Calculated properties

r2SCAN+rVV10 gives Ca₄As₂S in I-42d, #122 a calculated band gap of 1.99 eV.
DFT-HSE06 gives Na₂KP in Pmmn, #59 a calculated band gap of 0.94 eV.
HSE06+D3 gives 4H-tin(IV) sulfide in P6₃mc, #186 a calculated band gap of 2.00 eV. Measurements on it find a band gap of 2.22 eV (4-layer polytype, optical absorption).
DFT-HSE06 predicts that SnZnCuAgTe₄ in I-4, #82 has a calculated band gap of 0.41 eV.
DD-r2SCANH predicts that chalcopyrite magnesium silicon phosphide has a calculated band gap of 2.23 eV. In experiments on it, the band gap is 2.03 eV (chalcopyrite, 298 K, pseudodirect, E perpendicular to c, photoconductivity).
DFT-HSE06 gives ZnNdCsTe₃ in Cmcm, #63 (remark: 4f levels left out) a calculated band gap of 2.01 eV.
DFT-r2SCAN predicts that AuThLi in P4/nmm, #129 has a calculated band gap of 0.00 eV.
DFT-HSE06 gives Al₃YN₄ in Cm, #8 a calculated band gap of 3.71 eV.
DFT-r2SCAN gives Zn₄Ba₃ in Immm, #71 a calculated band gap of 0.00 eV.
DFT-HSE06 gives marcasite-type osmium ditelluride a calculated band gap of 1.12 eV.
HSE06+D3 predicts that lead hafnate in R-3, #148 has a calculated band gap of 3.90 eV. In experiments on PbHfO3 (perovskite, Pbam), the band gap is 3.4 eV (optical measurement).
DFT-HSE06 predicts that InSbS₃ in P2₁/m, #11 has a calculated band gap of 1.37 eV.